Calculated properties

In the lab, Sn (Fd-3m) shows a volume of 34.19 Å³/atom (diffraction). WC predicts that α-Sn in No. 227 has a volume of 34.8 Å³/atom.
PBE gives PbSiC2 in No. 156 (-1.5% isotropic strain within the (10-10) plane) a volume of 14.0 Å³/atom.